Computed values

Task: estimate the HSE12s result for ordered PbS$_{0.5}$Se$_{0.5}$ (space group C2/m) (-3% biaxial strain in the (001) plane) (remark: doubtful: the gap is so narrow that the bands may be crossed or inverted).
Answer: calculated smallest direct gap 0.461 eV
In the lab, unstrained PbS0.5Se0.5 (alloy, Fm-3m) shows a band gap of 0.33 eV (300 K).

Q: What does PBEsol give for WPt$_{2}$Cu (space group Pmmm)?
A: The transverse speed of sound in a polycrystal is 2.519 km/s and the elastic Debye temperature is 346.3 K.

Q: What does PBEsol give for PrAlSe$_{2}$ (space group Pm) (on the lattice of PrGaSe2)?
A: The magnetic moment is 0.51 μB/atom.

Task: estimate the r²SCAN result for LaLi$_{4}$In (space group Cmmm).
Answer: density of states within about 0.2 eV of the Fermi level 0.554 states/eV per atom, Drude plasma energy (mean over directions) 3.667 eV and resistivity times mean free path, ρλ (mean over directions) 17.83 10⁻¹⁶ Ω m²

Task: estimate the r²SCAN50 result for KRbLaBiSe$_{4}$ (space group P2/m).
Answer: calculated smallest direct gap 4.509 eV

Task: estimate the PET-MAD-S 1.6 (machine-learned potential) result for Mg$_{4}$CuGa (space group I422) (-3% biaxial strain in the (100) plane).
Answer: lowest optical phonon at the zone centre (negative if imaginary) 117.3 cm⁻¹

Q: What does r²SCAN give for LuRhF6 (space group R-3)?
A: The elastic constant C33 is 70.65 GPa, the elastic constant C44 is 42.49 GPa, the Poisson's ratio (Hill average) is 0.084, the longitudinal speed of sound in a polycrystal is 2.973 km/s, the transverse speed of sound in a polycrystal is 2.004 km/s and the elastic Debye temperature is 268.6 K.

Q: What does r²SCAN give for TiTaMg2 (space group P4/mmm)?
A: The magnetic moment is 0.28 μB/atom.

Q: What does r²SCAN give for SrGeTeO6 (space group P312)?
A: The lattice constant a is 5.079 Å, the lattice constant c is 5.440 Å, the density is 5.244 g/cm³ and the mean distance to the nearest neighbour is 1.977 Å.
As measured, SrGeTeO6 (P312) has a = 5.066 Å (X-ray diffraction).

Task: estimate the PBEsol result for rock-salt YSb (remark: doubtful).
Answer: shear modulus (Hill average) 38.29 GPa, Young's modulus (Hill average) 96.08 GPa, elastic constant C11 162.5 GPa, Poisson's ratio (Hill average) 0.255, longitudinal speed of sound in a polycrystal 4.364 km/s and transverse speed of sound in a polycrystal 2.504 km/s

Q: What does SevenNet-0 (machine-learned potential) give for ScZn4Al (space group F-43m)?
A: The longitudinal speed of sound in a polycrystal is 4.095 km/s, the transverse speed of sound in a polycrystal is 1.466 km/s and the elastic Debye temperature is 196.2 K.

Q: What does vdW-DF give for NaKH2 (space group R3m)?
A: The electron effective mass is 0.50 m_e.

Task: estimate the HSE06 result for SrNiBr$_{6}$ (space group R$\bar{3}$m) (remark: doubtful: it relaxed to a cell whose proportions differ from the given one's by over 8%).
Answer: calculated smallest direct gap 1.030 eV, shear modulus (Hill average) 2.86 GPa, Young's modulus (Hill average) 7.31 GPa, elastic constant C11 3.34 GPa, elastic constant C12 1.67 GPa and elastic constant C13 4.33 GPa

Task: estimate the PBEsol result for ordered Cd$_{0.5}$Hg$_{0.5}$S (space group I$\bar{4}$2d).
Answer: lowest optical phonon at the zone centre (negative if imaginary) 31.43 cm⁻¹

Task: estimate the PET-OMAD-S (machine-learned potential) result for NbVRuC (space group P-6m2).
Answer: shear modulus (Hill average) 83.19 GPa, Young's modulus (Hill average) 224.7 GPa, elastic constant C11 408.8 GPa, elastic constant C12 157.0 GPa, elastic constant C13 169.4 GPa and elastic constant C33 442.9 GPa

Task: estimate the optB86b-vdW result for MnIn (space group P6/mmm).
Answer: magnetic moment 1.53 μB/atom